First-principles data

Task: estimate the PBEsol result for YAlN2 (P3m1, no. 156) (at 6 GPa) (remark: without LO-TO splitting).
Answer: ω_max(Γ) 738 cm^-1

Q: What does PBE give for TiSiO4 (I-4, no. 82) (on the lattice of GeSiO4)?
A: The average electron effective mass is 3.52 m₀.

Task: estimate the PET-OMAD-S (machine-learned potential) result for Sc4Bi3Sb (Pm-3m, no. 221).
Answer: bulk modulus 63 GPa

Task: estimate the LDA result for GaAl2N3 (I-4m2, no. 119).
Answer: calculated VBM–CBM gap 3.2 eV
Experimentally, GaAl2N3 (alloy, P63mc) has a band gap of 4.87 eV (film, optical transmittance and reflectance).

Task: estimate the PBEsol result for BaSi (Cmcm, no. 63) (on the lattice of SrSi).
Answer: calculated VBM–CBM gap 0.0 eV

Q: What does PBEsol give for L12 Pt3Sn (at 3 GPa)?
A: The average DOS within approximately ±0.2 eV of the Fermi level is 0.303 states/eV per atom, the mean Fermi velocity ⟨vF⟩ is 3.129 10⁵ m/s, the G_VRH is 73.65 GPa, the VRH Young's modulus is 201.0 GPa, the elastic stiffness coefficient c11 is 326.4 GPa and the elastic stiffness coefficient c12 is 207.6 GPa.

Q: What does PET-OMAD-S (machine-learned potential) give for ordered Al0.5In0.5Se (I4/mcm, no. 140)?
A: The lowest optical phonon frequency at Γ (imaginary shown as negative) is -109.4 cm^-1.

Q: What does HSE06 give for ScAl2N3 (P3m1, no. 156) (on the lattice of GaAl2N3)?
A: The calculated minimum direct band gap is 4.324 eV.

Task: estimate the PET-OMAD-S (machine-learned potential) result for PbCdSe2 (R-3m, no. 166) (remark: without LO-TO splitting).
Answer: ω_max(Γ) 157 cm^-1

Task: estimate the PET-OMAD-S (machine-learned potential) result for B2 YMg (Pm-3m).
Answer: V/N 27 Å^3/atom
Experiment gives it a volume of 27.20 Å³/atom (diffraction).

Q: What does r2SCAN give for LuIn3 (Pm-3m, no. 221) (remark: doubtful)?
A: The mean Fermi velocity ⟨vF⟩ is 7.538 10⁵ m/s.

Q: What does PBEsol give for RbAg3Br4 (Pm-3m, no. 221)?
A: The crystal density is 5.703 g/cm3, the mean nearest-neighbour distance is 2.982 Å, the a-axis length is 5.964 Å, the average distance between Rb and its 6 nearest neighbours is 2.982 Å and the average distance between Ag and its 6 nearest neighbours is 2.982 Å.